How well do first-principles methods describe PbF4 (I4/mmm)?

Formation energy: measured: -222.3 kcal/mol, or -1.928 eV/atom (formation enthalpy, single crystal, 298 K); -225 kcal/mol, or -1.95 eV/atom (formation enthalpy, 298 K) | calculated: r²SCAN+rVV10 -2.073 eV/atom; DFT-PBE -1.827 eV/atom; optB86b-vdW -1.903 eV/atom; DFT (r2SCAN) -2.038 eV/atom; hybrid DFT (HSE06) -1.891 eV/atom; r²SCANh -2.046 eV/atom
Lattice constant a: measured: 4.254 Å (powder, Guinier-de Wolff X-ray diffraction); 4.247 Å | calculated: rev-vdW-DF2 4.334 Å; PBE+D3(BJ) 4.346 Å; r²SCAN+D3(BJ) 4.285 Å
Lattice constant c: measured: 8.028 Å; 8.03 Å (SnF4 type); 8.064 Å (powder, Guinier-de Wolff X-ray diffraction) | calculated: PBE+D3(BJ) 8.206 Å
Cohesive energy: measured: 3.02 eV per atom (heats of formation) | calculated: AFQMC on cohesion (with the RPA's size correction) 3.37 eV/atom; DFT-PBE 3.35 eV/atom; DFT (r2SCAN) 3.31 eV/atom; r²SCAN+rVV10 3.4 eV/atom
Density: measured: 6.7 g/cm³ | calculated: r²SCAN+rVV10 6.66 g/cm³; DFT-PBE 5.49 g/cm³; hybrid DFT (HSE06) 5.92 g/cm³; r²SCAN+D3(BJ) 6.534 g/cm³; r²SCANh 6.47 g/cm³; optB86b-vdW 6.27 g/cm³; PBE+D3(BJ) 6.101 g/cm³; DFT (r2SCAN) 6.4 g/cm³; rev-vdW-DF2 6.259 g/cm³
Volume: measured: 14.48 Å³/atom (diffraction) | calculated: DFT-PBE 17.1 Å³/atom; PBE+D3(BJ) 15.42 Å³/atom; rev-vdW-DF2 15.03 Å³/atom; PBEsol+D3(BJ) 14.16 Å³/atom; DFT (r2SCAN) 14.69 Å³/atom; PET-OMat-S+D3(BJ) (machine-learned potential) 15.35 Å³/atom; r²SCAN+rVV10 14.12 Å³/atom; DFT (LDA) 13.2 Å³/atom; MACE-MPA-0+D3(BJ) (machine-learned potential) 16.11 Å³/atom; PET-OMAD-S+D3(BJ) (machine-learned potential) 14.75 Å³/atom; r²SCAN+D3(BJ) 14.24 Å³/atom; vdW-DF-cx 15.46 Å³/atom; optB86b-vdW 15 Å³/atom; hybrid DFT (HSE06) 15.88 Å³/atom